With DFT (PBE), we obtain for MnSe2 (manganese diselenide) in Pa-3 (spins antiparallel between neighbouring (001) planes) a magnetic moment of 0.00 Bohr magnetons per atom. Experimentally, MnSe2 (P-3m1) has a saturation moment per atom of 1.3 μB (monolayer, film, approximate, MBE-grown on GaSe-seeded GaAs).
Calculations on AlCo in C2/m with DFT (PBE) yield a magnetic moment of 0.22 Bohr magnetons per atom.
Calculations on cubic perovskite lanthanum manganese oxide with DFT (LDA) yield a magnetic moment of 0.69 Bohr magnetons per atom.
Calculations on Al2 Co1 Pt1 in Fm-3m with optB88-vdW yield a magnetic moment of 0.26 Bohr magnetons per atom.
With DFT (r2SCAN), we obtain for Cu2 Fe2 Nb2 O9 in P-3c1 a magnetic moment of 0.00 Bohr magnetons per atom.
With BLYP, we obtain for CaY2CrO6 in R-3 (-1% biaxial strain in the (0001) plane) a magnetic moment of 0.20 Bohr magnetons per atom.
With DFT (r2SCAN), we obtain for Mn2FeSb in F-43m a magnetic moment of 1.90 Bohr magnetons per atom.
Calculations on Gd2 Mn1 Ni1 O6 in P21/c with PBE+U yield a magnetic moment of 1.90 Bohr magnetons per atom. In the lab, it shows a saturation moment per atom of 1.89 μB (monoclinic double perovskite P21/n, ceramic, 2 K, SQUID-VSM isothermal magnetisation).
Calculations on BaVS3 (barium vanadium trisulfide) in P63/mmc with DFT (LDA) yield a magnetic moment of 0.12 Bohr magnetons per atom.
With DFT (PBE), we obtain for HfMnIr2B2 in P-62m a magnetic moment of 0.34 Bohr magnetons per atom.
With DFT (PBE), we obtain for Co1 Fe1 in Pm-3m a magnetic moment of 2.19 Bohr magnetons per atom. In experiments on Co1 Fe1 (Pm-3m), the saturation moment per atom is 2.42 μB (magnetization).
With DFT (PBE), we obtain for C1 Fe11 Lu1 Ti1 in Imm2 a magnetic moment of 1.51 Bohr magnetons per atom.